Calculated properties

Mo1 Nb1 S8 W2 (space group #156)
functional: DFT (r2SCAN)
remark: doubtful
density of states within about 0.4 eV of the Fermi level: 0.181 states/eV per atom

Co6 La1 Sn4 Y1 (space group #191)
functional: vdW-DF2
remark: doubtful
density of states within about 0.4 eV of the Fermi level: 1.059 states/eV per atom

hexagonal Mg<sub>2</sub>Ni (space group #180)
functional: DFT (PBE)
density of states within about 0.4 eV of the Fermi level: 0.497 states/eV per atom

Nb1 O8 Ta2 W1 (space group #12), Immm-type ordering
functional: DFT (PBE)
density of states within about 0.4 eV of the Fermi level: 0.453 states/eV per atom
energy relative to the C2/m order: -0.134 meV/atom

Nb1 Pt3 S6 Se2 (space group #10), (100)-plane biaxial strain: -3%, cell clamped out of plane
functional: optB88-vdW
remark: doubtful
density of states within about 0.4 eV of the Fermi level: 0.340 states/eV per atom
energy relative to the unstrained cell: 20.52 meV/atom

Ca1 Co2 Pb9 (space group #191), in the unit cell of CaMg<sub>9</sub>Co<sub>2</sub>
functional: DFT (PBEsol)
density of states within about 0.4 eV of the Fermi level: 0.654 states/eV per atom

As6 Nb5 (space group #193)
functional: optB88-vdW
density of states within about 0.4 eV of the Fermi level: 0.615 states/eV per atom

Ge1 Ni3 Pd1 Si1 (space group #51), 6 GPa
functional: DFT (PBE)
density of states within about 0.4 eV of the Fermi level: 0.557 states/eV per atom

S4 Sb1 V1 (space group #187), ferromagnetic (0001) planes stacked antiferromagnetically
functional: PBE+D3(BJ)
density of states within about 0.4 eV of the Fermi level: 0.511 states/eV per atom
largest spin moment on one atom: 0.752 μB
energy relative to the ferromagnetic start: 8.53 meV per V atom

Li7 Sn2 (space group #65), +1.5% [010] uniaxial strain, lateral dimensions fixed
functional: LDA+SOC
density of states within about 0.4 eV of the Fermi level: 0.168 states/eV per atom

ordered CdS<sub>0.5</sub>Se<sub>0.5</sub> (space group #123)
functional: rVV10
density of states within about 0.4 eV of the Fermi level: 0.296 states/eV per atom
shear modulus (Hill average): 30.92 GPa
Young's modulus (Hill average): 80.33 GPa
Poisson's ratio (Hill average): 0.299

NbWSe2Te2 (space group P3m1)
functional: DFT (r2SCAN)
remark: doubtful
density of states within about 0.4 eV of the Fermi level: 0.452 states/eV per atom

O5 V1 W1 (space group #31)
functional: DFT (LDA)
density of states within about 0.4 eV of the Fermi level: 0.231 states/eV per atom
spin polarisation near the Fermi level: 62.72 %
largest spin moment on one atom: 0.734 μB

Nb1 O4 Ti1 (space group #29), (100)-plane biaxial strain: -3.6%, cell clamped out of plane
functional: DFT (PBEsol)
remark: doubtful
density of states within about 0.4 eV of the Fermi level: 0.483 states/eV per atom

dicobalt silicate (Co<sub>2</sub>SiO<sub>4</sub>) (space group #227), -2% strain applied along the [001] axis
functional: DFT (PBE)
density of states within about 0.4 eV of the Fermi level: 0.591 states/eV per atom
spin polarisation near the Fermi level: -97.44 %
largest spin moment on one atom: 2.591 μB
energy relative to the unstrained cell: 2.755 meV/atom
uniaxial stress, positive in tension: -4.456 GPa
experiment: unstrained Co2SiO4 (Pnma): ordered moment 3.35 μB (single crystal, for Co, Co2 site (4c), neutron diffraction)

TaNbW2As8 (space group Cm), -3% biaxial strain in the (100) plane
functional: DFT (LDA)
density of states within about 0.4 eV of the Fermi level: 0.315 states/eV per atom

Si4 Ta1 V1 (space group #3), (100)-plane biaxial strain: +2%, cell clamped out of plane
functional: DFT (LDA)
density of states within about 0.4 eV of the Fermi level: 0.402 states/eV per atom
mean in-plane stress, positive in tension: 9.487 GPa

Na9Ga4 (space group Cmcm), -4.5% biaxial strain in the (001) plane
functional: DFT (r2SCAN)
density of states within about 0.4 eV of the Fermi level: 0.426 states/eV per atom
mean in-plane stress, positive in tension: -2.436 GPa

Au2CuGe3 (space group P-3m1), on the lattice of Au2CuSn3
functional: DFT (PBEsol)
density of states within about 0.4 eV of the Fermi level: 0.442 states/eV per atom

PdNi9Al2 (space group P4/mmm), -3% biaxial strain in the (001) plane
functional: DFT (PBE)
density of states within about 0.4 eV of the Fermi level: 1.120 states/eV per atom
spin polarisation near the Fermi level: -30.62 %
largest spin moment on one atom: 0.396 μB
energy relative to the unstrained cell: 15.62 meV/atom
mean in-plane stress, positive in tension: -7.642 GPa

C1 Si3 Y5 (space group #193), +3.6% [1-100] uniaxial strain, lateral dimensions fixed
functional: DFT (PBE)
remark: doubtful: the average over energy may be far from the value at the Fermi level itself, and can even change the other way
density of states within about 0.4 eV of the Fermi level: 0.580 states/eV per atom

NbMoGe2Si2 (space group Pm)
functional: DFT (r2SCAN)
density of states within about 0.4 eV of the Fermi level: 0.308 states/eV per atom

WMoGeSi3 (space group P4mm), +3.6% biaxial strain in the (001) plane
functional: LAK
density of states within about 0.4 eV of the Fermi level: 0.100 states/eV per atom

SnSi5C3Ge3 (space group P3m1), -1% uniaxial strain along [0001]
functional: DFT (PBE)
density of states within about 0.4 eV of the Fermi level: 0.122 states/eV per atom
energy relative to the unstrained cell: 1.344 meV/atom
uniaxial stress, positive in tension: -2.528 GPa

Hf3Zr5N8 (space group P-6m2), P-6m2 order with 12% unlike pairs
functional: DFT (LDA)
density of states within about 0.4 eV of the Fermi level: 0.251 states/eV per atom
energy relative to the P3m1 order: 0.619 meV/atom

Cu1 Mn1 O2 (space group #2), in the unit cell of NaMnO<sub>2</sub>
functional: DFT (r2SCAN)
density of states within about 0.4 eV of the Fermi level: 0.276 states/eV per atom

V3ReS8 (space group P-6m2), at 1.5 GPa
functional: PBE+D3(BJ)
density of states within about 0.4 eV of the Fermi level: 0.610 states/eV per atom
spin polarisation near the Fermi level: -11.00 %
largest spin moment on one atom: 0.715 μB

Hf3NbO8 (space group Pmm2)
functional: DFT (PBE)
remark: doubtful
density of states within about 0.4 eV of the Fermi level: 0.303 states/eV per atom

Co1 Ni3 Si8 (space group #221)
functional: DFT (PBEsol)
remark: doubtful
density of states within about 0.4 eV of the Fermi level: 0.170 states/eV per atom

manganese mononitride (MnN) (space group #119), biaxial ε<sub>∥</sub> = -0.75%, (001) plane
functional: DFT (PBE)
density of states within about 0.4 eV of the Fermi level: 0.881 states/eV per atom
largest spin moment on one atom: 1.530 μB
energy relative to the unstrained cell: 0.564 meV/atom
mean in-plane stress, positive in tension: -1.046 GPa
experiment: unstrained MnN (theta-MnN, tetragonally distorted NaCl type, I4/mmm): ordered moment 3.3 μB (for Mn, 300 K, neutron powder diffraction)

Cu1 Ga1 O6 Zn4 (space group #10)
functional: DFT (PBEsol)
remark: doubtful
density of states within about 0.4 eV of the Fermi level: 0.098 states/eV per atom

Co2 Pd1 Ru1 Si8 (space group #123)
functional: LAK
density of states within about 0.4 eV of the Fermi level: 0.300 states/eV per atom